DFT results

YLaO2H2 (space group P-4m2, tetragonal), 2 + 2 superlattice / r²SCAN+D3(BJ) / energy of formation -2.47 eV/atom
barium lanthanum ruthenium oxide (Ba2LaRuO6) (space group R-3, rhombohedral), +1.5% biaxial strain in the (0001) plane / r2SCAN meta-GGA (remark: not the ground state) / volume 15.9 Å³/atom; vs measured: unstrained Ba2LaRuO6 (P-1): volume = 15.59 Å³/atom (diffraction)
calcium silver germanide (CaAg2Ge2) (space group I4/mmm, tetragonal), on the lattice of CaNi2Ge2 / r2SCAN meta-GGA / density of states within about 0.2 eV of the Fermi level 0.226 states/eV per atom / Drude plasma energy (mean over directions) 6.135 eV / Drude plasma energy (in the basal plane) 5.747 eV / Drude plasma energy (along c) 6.846 eV / resistivity times mean free path, ρλ (mean over directions) 13.56 10⁻¹⁶ Ω m² / resistivity times mean free path, ρλ (in the basal plane) 15.45 10⁻¹⁶ Ω m²
beta-trisilicon tetranitride, +1% uniaxial strain along [0001] / DFT (PBEsol) / energy relative to the unstrained cell 1.565 meV/atom / uniaxial stress, positive in tension 4.763 GPa
yttrium scandium aluminum nitride (YScAl2N4) (space group P4mm, tetragonal) / HSE06 hybrid DFT / energy of formation -1.42 eV/atom
Cu3Au3Ti2ZrHf3 (space group Cmm2, orthorhombic) / r²SCAN+rVV10 / volume 17.1 Å³/atom
sodium lutetium sulfide (space group R-3m, rhombohedral) / r2SCAN meta-GGA / energy of formation -2.12 eV/atom
Mg2Be2OTe3 (space group P-4m2, tetragonal) / HSE06 hybrid DFT (remark: without LO-TO splitting) / top optical phonon 552 cm-1
tantalum molybdenum tungsten boride (Ta3Mo2WB6) (space group C2, monoclinic) / MS0 / volume 10.6 Å³/atom
TiWSi (space group I4mm) / DFT (PBEsol) / calculated band gap 0.00 eV
ordered Sn0.4Si0.6 (space group Imm2, orthorhombic), at 6 GPa / HSE06 hybrid DFT / volume 23.7 Å³/atom
indium gallium arsenide (InGa5As6) (space group P31m, trigonal) / r2SCAN meta-GGA / energy of formation -0.43 eV/atom
Sc2Se2Te (space group Immm, orthorhombic), +1% biaxial strain in the (100) plane / r2SCAN meta-GGA / energy relative to the unstrained cell 1.675 meV/atom / mean in-plane stress, positive in tension 1.054 GPa
CrB-type YGe, +2.4% shear strain between [010] and [100] / HSE06 hybrid DFT / density of states within about 0.2 eV of the Fermi level 0.395 states/eV per atom / mean Fermi velocity 5.713 10⁵ m/s / energy relative to the unstrained cell 2.121 meV/atom / shear stress 1.257 GPa
Mg6SSe2Te3 (space group Pm, monoclinic) / DFT (PBEsol) (remark: without LO-TO splitting) / top optical phonon 328 cm-1
SbAsSSe2 (space group C2/m, monoclinic) / r²SCAN+D3(BJ) (remark: doubtful: the cell and its end members may not have kept one structure) / energy of mixing from Sb2SSe2 and As2SSe2 in the R-3m structure 16.02 meV/atom
intermetallic LaMg2Zn2 (space group I4/mmm, tetragonal) / PET-MAD-S 1.6 (machine-learned potential) (remark: doubtful: the cell is unstable against strain in DFT) / bulk modulus 55 GPa
intermetallic PtZn2 (space group P-3m1, trigonal) / CHGNet 0.3.0 (machine-learned potential) (remark: without LO-TO splitting) / top optical phonon 204 cm-1
In4PAs3 (space group C2/m) / AM05 (remark: doubtful: it includes the strain energy of another functional's geometry) / energy of formation -0.03 eV/atom
ZrTe (space group P4/nmm), -2.4% biaxial strain in the (001) plane / rVV10 (remark: without LO-TO splitting) / top optical phonon 199 cm-1
ordered Mg0.25Cd0.75O (space group I4/mmm, tetragonal) / DFT (PBEsol) / density of states within about 0.2 eV of the Fermi level 0.102 states/eV per atom
Ca2MgNi2 (space group Immm) / vdW-DF-cx / volume 20.5 Å³/atom
Ge2PtSe3S3 (space group Cm, monoclinic) / r²SCAN-L / mean electron mass 0.47 m_e
Y2InSe (space group R-3m) / DFT (PBEsol) / resistivity times mean free path, ρλ (mean over directions) 18.67 10⁻¹⁶ Ω m² / resistivity times mean free path, ρλ (in the basal plane) 19.36 10⁻¹⁶ Ω m² / resistivity times mean free path, ρλ (along c) 17.43 10⁻¹⁶ Ω m² / Poisson's ratio (Hill average) 0.297 / longitudinal speed of sound in a polycrystal 4.315 km/s / transverse speed of sound in a polycrystal 2.319 km/s
TlMgCuS2 (space group P2/c), at 1.5 GPa / r2SCAN meta-GGA / lattice constant b 5.588 Å / lattice constant c 6.052 Å / density 5.352 g/cm³ / mean distance to the nearest neighbour 2.435 Å / mean distance from the Tl site to its 6 nearest neighbours 3.383 Å
LaCu3 (space group R-3m) / PET-OMat-S (machine-learned potential) / bulk modulus 74 GPa
Pb5C4Ge (space group I-4m2, tetragonal), +0.5% biaxial strain in the (001) plane / HSE06 hybrid DFT / volume 20.9 Å³/atom
zirconium aluminum nitride (Zr6AlN) (space group R-3, rhombohedral) / MACE-MPA-0 (machine-learned potential) / shear modulus (Hill average) 32.84 GPa / Young's modulus (Hill average) 89.03 GPa / elastic constant C11 154.2 GPa / elastic constant C12 73.97 GPa / elastic constant C13 68.12 GPa / elastic constant C33 200.2 GPa
hcp lutecium, +3% biaxial strain in the (11-20) plane / DFT (PBEsol) / volume 28.8 Å³/atom; vs measured: unstrained Lu (P63/mmc): volume = 29.50 Å³/atom (diffraction)
barium gallium germanide (BaGa4Ge3) (space group P4/mmm, tetragonal) / r2SCAN meta-GGA / phonon-limited resistivity at 300 K 17.8 μΩ cm
intermetallic LaAlSn (space group P-6m2, hexagonal) / SCAN (remark: doubtful) / mean Fermi velocity 3.566 10⁵ m/s
SrBaC2O6 (space group Pm, monoclinic) / MACE-MPA-0 (machine-learned potential) / energy of formation -2.44 eV/atom